Q: What does r2SCAN+U give for FeRe3O12 [I2_13, No. 199] (remark: the magnetic order is undecided)?
A: The net magnetic moment μ is 0.31 μB/atom.

Task: estimate the r2SCAN+rVV10 result for monoclinic NaSbS2 [C2/c, No. 15].
Answer: cell volume per atom 23.6 A^3/atom
Experimentally, NaSbS2 (P-1) has a volume of 23.95 Å³/atom (diffraction).

Q: What does r2SCAN+U give for Magnéli phase V5O9?
A: The cell volume per atom is 10.2 A^3/atom.
In experiments on it, the volume is 10.09 Å³/atom (diffraction).

Q: What does r2SCAN+U give for Li2V(PO4)F2 [P1] (element: Li)?
A: The average lithium binding energy Eb is 4.22 eV atom⁻¹, the average potential vs. Li metal for complete Li removal is 4.22 V, the relative volume increase over the lattice with all lithium extracted is 4.5 %, the energy above the convex hull of competing phases for the host emptied of all lithium is 86 meV/atom and the gravimetric energy density as a cathode for Li-ion batteries is 1143 Wh/kg.